Simulation summary

Compound  Symmetry  System  Theory  Result  experimental value
Al2PAs  R3m  -  PBE+D4  orientationally averaged effective hole mass (harmonic average) 0.285 m0; Voigt–Reuss–Hill shear modulus 44.97 GPa; Hill-averaged Young's modulus 113.6 GPa; elastic constant C11 148.8 GPa; elastic constant C12 50.18 GPa  -
NaGaS2  I4/mcm, #140  -  PET-OMat-S (machine-learned potential)  E_f -0.92 eV/atom  -
Ti2GeO6  C222  +1.2% uniaxial strain along [100]  PBEsol  calculated lowest direct band-gap energy E_dir 3.740 eV  -
TlGaS2  P-6m2, #187  -  r2SCAN+D3(BJ)-ATM+SOC  calculated energy band gap 0.80 eV  TlGaS2 (monoclinic layered, C2/c): band gap = 2.55 eV (10 K)
ordered Ba0.5Sr0.5Hf0.5Zr0.5O3  R-3m, #166  +1% axial strain in the [1-100] direction  PBEsol  E_strain 0.974 meV/atom; tension-positive uniaxial stress 2.341 GPa  -
AlCdInO4  R3m  -  r2SCAN  conduction-band effective mass 0.26 m0  -
chalcopyrite BeSiN2  I-42d  +1.6% uniaxial strain along [001]  LDA  calculated lowest direct band-gap energy E_dir 3.557 eV  -
Mo4MnFeB4  P4/m  -  LDA  magnetization M 0.34 Bohr magnetons per atom  -